Computed values

crystal & symmetry & system & theory & volume [Å3/atom] & lab value \\
\hline
MgPb & Pmma, No. 51 & - & GGA-PBEsol & 25.2 & - \\
B2 BePd & Pm-3m, No. 221 & - & SevenNet-0 (machine-learned potential) & 11.4 & volume = 11.13 Å³/atom (diffraction) \\
AuPt & P4/mmm, No. 123 & -0.5% biaxial strain in the (110) plane & GGA-PBEsol & 15.9 & - \\
C₃Ge₂Pb₃Sn₂ & P3m1, No. 156 & - & MACE-MPA-0 (machine-learned potential) & 22.2 & - \\
Cu₂S₄TiZn & I-4, No. 82 & - & GGA-PBEsol & 18.4 & - \\
spinel ZnGa2O4 & Fd-3m & +2.4% uniaxial strain along [111] & PET-MAD-S 1.6 (machine-learned potential) & 10.4 & - \\
CaF₂ & P4/mmm, No. 123 & - & PBE+D4 & 14.2 & CaF2 (Fm-3m): volume = 13.59 Å³/atom (298 K, diffraction) \\
Cd₄SSe₂Te & Pm, No. 6 & +2% biaxial strain in the (001) plane & r²SCAN & 30.0 & - \\
O₆Si₂Ti & C222, No. 21 & -1.6% uniaxial strain along [010] & PET-OMat-S (machine-learned potential) & 15.9 & - \\
CCa₄I₄ & I4/mmm, No. 139 & - & GGA-PBEsol & 28.4 & - \\
Ga4AlN5 & R3m & - & GGA-PBE & 11.5 & - \\
Ga₃InSSe₃ & P3m1, No. 156 & +0.8% biaxial strain in the (0001) plane & PBE+D3(BJ) & 24.9 & - \\